crystal	symmetry	method	remark	result	expt.
Heusler Co2MnGa	Fm-3m	DFT (r2SCAN)	-	maximum atomic magnetic moment μ<sub>max</sub> 2.95 μB; saturation magnetization 1.12 T; magnitude of the spin polarization at the Fermi level 20 %; E(lowest non-FM order) − E(FM) 26 meV per magnetic atom	ordered moment = 3 μB (L21, for Mn), saturation moment per atom = 1.012 μB (L21 full Heusler (Cu2MnAl type), magnetometry)
EuMg<sub>2</sub>H<sub>6</sub>	P4/mmm	DFT (r2SCAN)	the magnetic order is undecided	maximum atomic magnetic moment μ<sub>max</sub> 6.69 μB; saturation magnetization 0.74 T; magnitude of the spin polarization at the Fermi level 100 %; E(lowest non-FM order) − E(FM) 0.0 meV per magnetic atom	-
Mg<sub>2</sub>CoIr<sub>5</sub>B<sub>2</sub>	P4/mbm	DFT (r2SCAN)	-	maximum atomic magnetic moment μ<sub>max</sub> 2.30 μB; saturation magnetization 0.00 T; magnitude of the spin polarization at the Fermi level 0.00 %; E(lowest non-FM order) − E(FM) -19 meV per magnetic atom	-
vanadium(III) sulfide (V<sub>2</sub>S<sub>3</sub>)	P2<sub>1</sub>/m	DFT (r2SCAN)	-	maximum atomic magnetic moment μ<sub>max</sub> 1.62 μB; saturation magnetization 0.00 T; E(lowest non-FM order) − E(FM) -26 meV per magnetic atom	-